| crystal | symmetry | system | theory | remark | result | observed |
|---|---|---|---|---|---|---|
| C₃H₅N₃O₈ | Cmc2₁ | at 8 GPa | r2SCAN+D3(BJ) | - | lattice parameter a 13.33 angstrom; b 8.678 angstrom; unit-cell parameter c 5.221 angstrom; mass per unit volume 2.321 g cm⁻³; average distance from each atom to its closest neighbor 1.170 angstrom; shortest bond length from C to its first coordination sphere 1.077 angstrom | C3H5N3O8 (Cmc21): a = 14.046, b = 9.607, c = 5.903 Å (293 K, diffraction, on the paper's own axes) |
| CeNF | R-3m | - | r2SCAN | doubtful | effective mass of electrons 6.25 m₀ | - |
| Pt₄Au₃ | R3 | - | PBEsol | - | volume per atom 15.8 Å³ per atom | - |
| PbZrO₃ | R3c | - | r2SCAN | - | volume per atom 14.5 Å³ per atom | PbZrO3 (Pbam): volume 14.25 Å³/atom (300 K, diffraction) |
| WTi₂S₂Se₄ | P3m1 | - | HSE06+D3(BJ) | doubtful: it includes the strain energy of another functional's geometry | formation energy -1.01 eV per atom | - |
| CdHgS2 | P21 | - | MACE-MPA-0 (machine-learned potential) | - | ΔE vs. Pna21 order 0.292 meV atom⁻¹ | - |
| LuNiZn₄ | F-43m | - | PBEsol | - | lowest zone-center optical phonon frequency (negative if imaginary) 51.40 cm-1 | - |
| Mn₃GaVSe₈ | R3m | +0.5% biaxial strain in the (0001) plane | PBEsol | doubtful | magnetization M 0.45 μB/atom | - |
| Hg₂Zn₅S₇ | I-4m2 | - | HSE06 | - | formation energy -0.75 eV per atom | - |
| Hf₂Al₂C₃ | C2/m | - | r2SCAN | - | volume per atom 12.6 Å³ per atom | - |
| IrHgSe4 | P2/m | - | PBEsol | - | formation energy -0.20 eV per atom | - |
| C₁₃H₁₀N₄O₅ | C2 | - | r2SCAN+D3(BJ) | - | theoretical electronic band gap 2.03 eV | - |
| AcAuTeO₆ | P312 | - | mBEEF | doubtful: the cells may be in different spin or electronic states, so their differences needn't come from the stated change | formation energy -1.60 eV per atom | - |
| zinc-blende CdS | F-43m | - | HSE06 | - | volume per atom 25.5 Å³ per atom | volume 24.81 Å³/atom (diffraction) |
| XeCl₂ | I4/mmm | - | HSE06+D3 | - | mass per unit volume 2.195 g cm⁻³; average distance from each atom to its closest neighbor 2.525 angstrom; lattice parameter a 5.755 angstrom; unit-cell parameter c 9.236 angstrom | - |
| HfZr₃Se₆Te₂ | P3m1 | at 4.5 GPa | HSE06+D3(BJ) | - | near-Fermi-level density of states (DOS, window half-width ≈ 0.4 eV) 0.141 states/eV per atom | - |
| KNaSrCaCl6 | R3 | - | HSE06 | - | theoretical electronic band gap 6.72 eV | - |
| In₂Al₃As₃Sb₂ | Imm2 | - | PBEsol | without LO-TO splitting | highest optical phonon frequency at Γ 345 cm-1 | - |
| Ti₂NbCu₁₂ | I4/m | at 10 GPa | r2SCAN+SOC | - | near-Fermi-level density of states (DOS, window half-width ≈ 0.4 eV) 0.509 states/eV per atom | - |
| TiHfZrTaSe₈ | Cm | at 1 GPa | rev-vdW-DF2 | - | volume per atom 22.6 Å³ per atom | - |
| VFe₃ | Pm-3m | - | r2SCAN+SOC | doubtful | near-Fermi-level density of states (DOS, window half-width ≈ 0.2 eV) 0.953 states/eV per atom; largest on-site spin moment 2.375 μ_B; largest single-atom μ_orb (magnitude) 0.070 μ_B | - |
| C7H7NO3S | P-1 | - | HSE06+D3 | - | lattice parameter a 6.130 angstrom; b 7.813 angstrom; unit-cell parameter c 8.007 angstrom; mass per unit volume 1.610 g cm⁻³; average distance from each atom to its closest neighbor 1.179 angstrom | a = 6.152, b = 7.855, c = 7.994 Å (single crystal, 120 K, single-crystal X-ray diffraction, on the paper's own axes) |
| Hf₂ZrSn₂Se₁₀ | P-3m1 | - | HSE06+D3(BJ) | doubtful: it includes the strain energy of another functional's geometry | formation energy -1.09 eV per atom | - |
| Sr₄AuCu₃ | Pmm2 | - | MS0 | - | near-Fermi-level density of states (DOS, window half-width ≈ 0.2 eV) 0.524 states/eV per atom | - |
| ScMnC2 | P4/nmm | - | PBEsol | - | incompressibility 204 GPa | - |
| In₂O₃ | C2/m | - | AM05 | - | theoretical direct band gap 0.666 eV | In2O3 (Ia-3): band gap 2.61 eV |
| NiSe2 | R-3m | on the lattice of NiS2 | r2SCAN-L | - | near-Fermi-level density of states (DOS, window half-width ≈ 0.2 eV) 0.590 states/eV per atom; mean Fermi velocity ⟨v_F⟩ 4.061 10⁵ m/s | - |
| Fe₇Re₆ | R-3m | - | HSE06 | doubtful | formation energy 0.15 eV per atom | - |
| V3NiS6 | R-3 | - | BEEF-vdW | doubtful: it includes the strain energy of another functional's geometry | formation energy -0.81 eV per atom | - |
| Sr₂IrCu | R3m | - | r2SCAN | - | volume per atom 31.2 Å³ per atom | - |
| Ca3Ag2Sn2As4 | P-3m1 | - | TM | - | near-Fermi-level density of states (DOS, window half-width ≈ 0.4 eV) 0.148 states/eV per atom | - |
| MnFe3PtNi3 | Imm2 | - | vdW-DF2 | doubtful: it includes the strain energy of another functional's geometry | formation energy -0.03 eV per atom | - |